compound	symmetry	theory	average volume per atom [Å³/atom]	expt.
FeSi2	Fm-3m	r²SCAN+rVV10	12.7	FeSi2 (P4/mmm): volume = 12.47 Å³/atom (diffraction)
orthorhombic Li2MgS4Si	Ama2	PET-OMat-S (machine-learned potential)	21.1	-